Simulation summary

## Li$_{3}$PO$_{4}$ (I-42m)
DFT (PBEsol) results
calculated bandgap: 5.92 eV
lab value: Li3PO4 (Pnma): optical gap 8.37 eV (single crystal, 78 K, optical absorption edge at K = 100 cm-1)

## barium nickel bismuth oxide Ba$_{4}$NiBiO$_{8}$ (Cmmm)
DFT (PBEsol) results
formation energy from the elements: -2.09 eV/atom

## Na$_{2}$HCl (P4/mmm)
HSE06 hybrid DFT results
calculated bandgap: 4.43 eV

## scandium carbide Sc$_{3}$C$_{2}$ (P-3m1)
HSE06 hybrid DFT results
elastic stiffness c33: 90.85 GPa
elastic stiffness c44: 11.83 GPa
Poisson's ratio (Voigt–Reuss–Hill average): 0.285

## Ni6CuAgIn4 (I4/mmm), on the lattice of Ni6CuAgAl4
HSE06 hybrid DFT results
calculated bandgap: 0.00 eV

## Cu-Au-Sn compound Cu$_{6}$AuSn (P-6m2)
GAM results
formation energy from the elements: -0.07 eV/atom

## Ta-Mo-Co compound Ta$_{2}$MoCo$_{9}$ (R3m)
revTPSS results
near-Fermi-level density of states (DOS, window half-width ≈ 0.4 eV): 0.906 states/eV per atom

## Ag-Ni-In compound AgNi$_{8}$In$_{3}$ (R3m)
r2SCAN meta-GGA results
unit-cell parameter a: 4.836 Å
c lattice constant: 23.69 Å
density ρ: 9.571 g/cm³
mean nearest-neighbour distance: 2.533 Å
shortest center-to-vertex distance in the Ag coordination polyhedron: 2.806 Å
maximum first-shell Ag–neighbour separation r$_{max}$: 2.914 Å

## Zn$_{2}$Si$_{2}$PSb$_{2}$As (P1), P1 order with 50% unlike pairs
DFT (PBEsol) results
volume: 23.4 Å³/atom

## C3H3N7O3 (P-1), +1.6% biaxial strain in the (100) plane
HSE06+D3 results
unit-cell parameter a: 5.075 Å
lattice parameter b: 7.880 Å
c lattice constant: 9.558 Å
density ρ: 1.707 g/cm³
mean nearest-neighbour distance: 1.192 Å
shortest center-to-vertex distance in the H coordination polyhedron: 1.027 Å

## orthorhombic Zn3SSeTe (No. 44), +3% strain applied along the [010] axis
DFT (PBEsol) results
effective mass of electrons: 0.10 m0

## magnesium indium sulfide MgIn$_{2}$S$_{4}$ (P6$_{3}$mc), -0.5% uniaxial strain along [1-100]
SevenNet-l3i5+D3(BJ) (machine-learned potential) results
E(ε) − E(0): 0.082 meV/atom
uniaxial stress (tension positive): -0.232 GPa

## manganese chromium tin selenide MnCr$_{2}$SnSe$_{6}$ (R3)
MACE-MPA-0 (machine-learned potential) results
modulus of rigidity (Hill average): 24.26 GPa
isotropic Young's modulus in the Voigt–Reuss–Hill (VRH) scheme: 63.54 GPa
elastic stiffness c11: 92.69 GPa
elastic stiffness c12: 41.54 GPa
elastic stiffness c13: 40.96 GPa
elastic stiffness c33: 71.95 GPa

## iron indium nitride Fe$_{7}$InN$_{2}$ (Fm-3m), +1.5% biaxial strain in the (001) plane, other dimensions held
HSE06 hybrid DFT results
remark: doubtful
net spin moment: 1.86 μB/atom

## Mn-Co-Pb compound Mn$_{2}$CoPb$_{3}$ (Cmmm), on the lattice of Mn2CoSn3
TASK results
net spin moment: 1.40 μB/atom

## Cu$_{3}$TaS$_{3}$Te (R3m)
TASK results
calculated bandgap: 2.00 eV